{"formula": "In5Pd4Co", "sg": "P4/mmm, No. 123", "xc": "BEEF-vdW", "net magnetic moment μ [Bohr magnetons per atom]": 0.07}
{"formula": "GeCu2O4", "sg": "C2/c, No. 15", "case": "-0.5% equibiaxial strain in (110)", "xc": "PBEsol", "remark": "doubtful: it relaxed to a cell whose proportions differ from the given one's by over 8%", "net magnetic moment μ [Bohr magnetons per atom]": 0.00}
{"formula": "IrBaSiO6", "sg": "P312, No. 149", "case": "shear strain of +4.5% between the [0001] and [11-20] directions", "xc": "HSE06", "net magnetic moment μ [Bohr magnetons per atom]": 0.33}
{"formula": "WMnPbO6", "sg": "P312, No. 149", "case": "magnetic ordering: 90° spiral", "xc": "HSE06", "net magnetic moment μ [Bohr magnetons per atom]": 0.00}
{"formula": "Ta2CoAl4", "sg": "Cm", "xc": "MS-PBEl", "net magnetic moment μ [Bohr magnetons per atom]": 0.21}
{"formula": "VPt4SSe9", "sg": "P3m1", "xc": "r2SCAN+rVV10", "net magnetic moment μ [Bohr magnetons per atom]": 0.09}
{"formula": "Ga3Co2Mn", "sg": "P4/mmm, No. 123", "case": "using the MnCo2Al3 cell parameters", "xc": "AM05", "net magnetic moment μ [Bohr magnetons per atom]": 0.34}
{"formula": "CeSi", "sg": "Pnma", "observed": "saturation moment per atom 0.875 μB (orthorhombic FeB-type, single crystal)", "xc": "rMS-RPBEl", "net magnetic moment μ [Bohr magnetons per atom]": 0.48}
{"formula": "FeCo4", "sg": "R-3m, No. 166", "observed": "Fe0.2Co0.8 (alloy): saturation moment per atom 1.95 μB", "xc": "PBEsol", "net magnetic moment μ [Bohr magnetons per atom]": 1.77}
{"formula": "FeRuBa2O6", "sg": "Fm-3m, No. 225", "case": "uniaxial strain ε = +1.5% along [111]", "xc": "HSE06", "net magnetic moment μ [Bohr magnetons per atom]": 0.80}
{"formula": "GdC2", "sg": "C2/c, No. 15", "xc": "PBEsol", "net magnetic moment μ [Bohr magnetons per atom]": 2.29}
{"formula": "SnCo4", "sg": "R-3m, No. 166", "xc": "LDA", "net magnetic moment μ [Bohr magnetons per atom]": 1.20}
{"formula": "IrLaSbO6", "sg": "P312, No. 149", "case": "-4.5% equibiaxial strain in (0001)", "xc": "vdW-DF2", "net magnetic moment μ [Bohr magnetons per atom]": 0.11}
{"formula": "SnMnPAs", "sg": "I212121, No. 24", "xc": "r2SCAN", "remark": "not the ground state", "net magnetic moment μ [Bohr magnetons per atom]": 0.98}
{"formula": "PbCo2Fe", "sg": "Fm-3m, No. 225", "xc": "HSE06", "net magnetic moment μ [Bohr magnetons per atom]": 1.57}
{"formula": "BiMnO3", "sg": "Pm-3m, No. 221", "observed": "BiMnO3 (monoclinic distorted perovskite, C2/c): saturation moment per atom 0.784 μB (magnetization)", "xc": "AM05", "net magnetic moment μ [Bohr magnetons per atom]": 0.74}
{"formula": "GaMn2Ta", "sg": "P4/mmm, No. 123", "xc": "HSE06", "net magnetic moment μ [Bohr magnetons per atom]": 1.29}
{"formula": "AuRh6Cr", "sg": "P4/mmm, No. 123", "xc": "MS-PBEl", "net magnetic moment μ [Bohr magnetons per atom]": 0.13}
{"formula": "CsMnBr3", "sg": "Pm-3m", "xc": "SCAN", "net magnetic moment μ [Bohr magnetons per atom]": 0.00}
{"formula": "Mn3NaO6", "sg": "C2/m, No. 12", "xc": "r2SCAN", "net magnetic moment μ [Bohr magnetons per atom]": 0.80}
{"formula": "NiPbC2O6", "sg": "R-3m, No. 166", "case": "pressure: 5 GPa", "xc": "PBEsol", "net magnetic moment μ [Bohr magnetons per atom]": 0.20}
{"formula": "BiAgCuF8", "sg": "Cm, No. 8", "case": "uniaxial strain ε = -2.25% along [100]", "xc": "HSE06", "net magnetic moment μ [Bohr magnetons per atom]": 0.09}
{"formula": "VW3Te8", "sg": "P-6m2, No. 187", "xc": "rev-vdW-DF2", "net magnetic moment μ [Bohr magnetons per atom]": 0.07}
{"formula": "Ti2Cu3", "sg": "I4/mmm", "case": "-1% biaxial strain in the (001) plane", "xc": "PBEsol", "net magnetic moment μ [Bohr magnetons per atom]": 0.15}
{"formula": "PdPt2Co", "sg": "P4/mmm, No. 123", "case": "↑↑↓↓", "xc": "OFR2", "net magnetic moment μ [Bohr magnetons per atom]": 0.00}
{"formula": "HCoOCl", "sg": "P63mc, No. 186", "case": "↑↓↑↓ spin order", "xc": "LDA", "net magnetic moment μ [Bohr magnetons per atom]": 0.00}
{"formula": "Al4Ni2Mn", "sg": "R-3m, No. 166", "case": "using the MnPt2Al4 cell parameters", "xc": "r2SCAN+rVV10", "net magnetic moment μ [Bohr magnetons per atom]": 0.52}
{"formula": "NiCo4Fe4Mn", "sg": "P4mm, No. 99", "case": "uniaxial strain ε = +3% along [110]", "xc": "PBEsol", "net magnetic moment μ [Bohr magnetons per atom]": 1.48}
{"formula": "Ti4CoAu", "sg": "P4/mmm", "xc": "LAK", "net magnetic moment μ [Bohr magnetons per atom]": 0.07}
{"formula": "CrSiO3", "sg": "Pmma, No. 51", "xc": "PBEsol+SOC", "remark": "not the ground state", "net magnetic moment μ [Bohr magnetons per atom]": 0.80}
{"formula": "SnMnS4", "sg": "P2/m, No. 10", "case": "ferromagnetic (100) planes stacked antiferromagnetically", "xc": "BEEF-vdW", "net magnetic moment μ [Bohr magnetons per atom]": 0.00}
{"formula": "Bi2TmO4Cl", "sg": "P4/mmm, No. 123", "xc": "HSE06", "net magnetic moment μ [Bohr magnetons per atom]": 0.25}